Calculated properties

Within MGGAC, FeTlAl intermetallic (I4mm, No. 107) is found to have a DOS within ~0.2 eV of EF of 0.485 states/eV per atom, an avg. Fermi velocity vF of 5.573 10⁵ m/s, a spin polarisation of the electronic states near the Fermi level of -15.43 % and a largest local spin magnetic moment μ_spin of 2.426 μB.
Within MGGAC, TiMoRuCo3 (R3m) is found to have a DOS within ~0.2 eV of EF of 1.512 states/eV per atom.
Within PBEsol+SOC, CoNi5 intermetallic (P4/mmm, No. 123) (+1.5% biaxial strain in the (001) plane) is found to have a DOS within ~0.2 eV of EF of 1.438 states/eV per atom, a largest local spin magnetic moment μ_spin of 1.682 μB and a magnitude of the largest atomic orbital magnetic moment of 0.076 μB.
Within r2SCAN, WIrCo2 intermetallic (Cmcm, No. 63) (+1.6% biaxial strain in the (010) plane, other dimensions held) is found to have a DOS within ~0.2 eV of EF of 0.479 states/eV per atom, a spin polarisation of the electronic states near the Fermi level of 15.46 % and a largest local spin magnetic moment μ_spin of 1.067 μB.
ScInCS (P2/m) (+1.5% uniaxial strain along [001]) was studied in OFR2, where its DOS within ~0.2 eV of EF equals 0.149 states/eV per atom.
TaW7 intermetallic (P4/mmm, No. 123) (-1% biaxial strain in the (100) plane) was studied in LAK, where its DOS within ~0.2 eV of EF equals 0.292 states/eV per atom.
Within WC, Ru3CoPtNi intermetallic (P4mm, No. 99) (on the lattice of Fe3CoPtNi) is found to have a DOS within ~0.2 eV of EF of 1.193 states/eV per atom, a spin polarisation of the electronic states near the Fermi level of -6.83 % and a largest local spin magnetic moment μ_spin of 0.964 μB.
the cesium sodium vanadium iodide Cs2NaVI6 (P-3m1, No. 164) was studied in r2SCAN, where its DOS within ~0.2 eV of EF equals 0.545 states/eV per atom, its spin polarisation of the electronic states near the Fermi level equals 99.96 % and its largest local spin magnetic moment μ_spin equals 2.048 μB.
ScPt6Cd intermetallic (P4/mmm, No. 123) (on the lattice of ScPt6Zn) was studied in optB88-vdW, where its DOS within ~0.2 eV of EF equals 0.807 states/eV per atom.
Hf4GaGeSi2 (P-6m2) was studied in HSE06, where its DOS within ~0.2 eV of EF equals 0.349 states/eV per atom.
Within PBEsol, CoAg2Sr2O2Se2 (I4/mmm, No. 139) is found to have a DOS within ~0.2 eV of EF of 0.469 states/eV per atom, a spin polarisation of the electronic states near the Fermi level of -85.05 % and a largest local spin magnetic moment μ_spin of 1.980 μB. Experimentally, it has an ordered moment of 3.7 μB (for Co, 5 K, powder neutron diffraction).
the iridium silicide Ir3Si2 (P-3m1, No. 164) (+2% biaxial strain in the (0001) plane, other dimensions held) was studied in HSE12s, where its DOS within ~0.2 eV of EF equals 0.179 states/eV per atom.
the lanthanum aluminum telluride La2AlTe (R-3m, No. 166) was studied in PBEsol, where its DOS within ~0.2 eV of EF equals 0.639 states/eV per atom, its avg. Fermi velocity vF equals 3.568 10⁵ m/s, its modulus of rigidity (Hill average) equals 21.84 GPa, its VRH Young's modulus equals 57.38 GPa, its single-crystal elastic constant C11 equals 77.74 GPa and its single-crystal elastic constant C12 equals 24.32 GPa.
Within HSE06, YHf2Al4 (I4/mmm) (+0.8% biaxial strain in the (001) plane) is found to have a DOS within ~0.2 eV of EF of 0.529 states/eV per atom.
Within HSE06, ordered CaAl1.5Ga2.5 (P2, No. 3) is found to have a DOS within ~0.2 eV of EF of 0.137 states/eV per atom.
Mg5Zr4 intermetallic (I4/mmm, No. 139) (+1% biaxial strain in the (110) plane) was studied in HSE06, where its DOS within ~0.2 eV of EF equals 0.461 states/eV per atom, its total energy per atom referenced to zero strain equals 1.290 meV per atom and its average in-plane normal stress (+ tensile, − compressive) equals 0.906 GPa.
Within mBEEF, CoCu intermetallic (Pm-3m, No. 221) (remark: doubtful: the cell isn't fully relaxed) is found to have a DOS within ~0.2 eV of EF of 0.931 states/eV per atom, an avg. Fermi velocity vF of 3.433 10⁵ m/s, a spin polarisation of the electronic states near the Fermi level of -68.67 % and a largest local spin magnetic moment μ_spin of 1.839 μB.
Within PBEsol, the iron cobalt arsenide Fe4CoAs4 (I4/m, No. 87) is found to have a DOS within ~0.2 eV of EF of 0.795 states/eV per atom.
CoAu2Ga2 intermetallic (P3m1, No. 156) was studied in HSEsol, where its DOS within ~0.2 eV of EF equals 0.264 states/eV per atom, its spin polarisation of the electronic states near the Fermi level equals -8.59 % and its largest local spin magnetic moment μ_spin equals 1.985 μB.
Within BEEF-vdW, ZrTi4Ir intermetallic (C2/m, No. 12) (+1.5% biaxial strain in the (001) plane) is found to have a DOS within ~0.2 eV of EF of 1.240 states/eV per atom, a total energy per atom referenced to zero strain of 4.557 meV per atom and an average in-plane normal stress (+ tensile, − compressive) of 3.184 GPa.
Within r²SCAN-L, Y3Rh2PtIn3 (P-62m) (remark: doubtful) is found to have a DOS within ~0.2 eV of EF of 0.621 states/eV per atom.
Within MS-PBEl, LaFeSi3 (I4mm) (-3% uniaxial strain along [110]) is found to have a DOS within ~0.2 eV of EF of 0.438 states/eV per atom, a total energy per atom referenced to zero strain of 9.261 meV per atom and an axial stress under uniaxial loading (tensile positive) of -6.015 GPa.
Within WC, Cu8Al (C2/m) (remark: doubtful) is found to have a DOS within ~0.2 eV of EF of 0.306 states/eV per atom.
Fe2PtPdNi4 intermetallic (Pmm2, No. 25) was studied in LDA, where its DOS within ~0.2 eV of EF equals 0.849 states/eV per atom, its spin polarisation of the electronic states near the Fermi level equals -61.90 % and its largest local spin magnetic moment μ_spin equals 3.054 μB.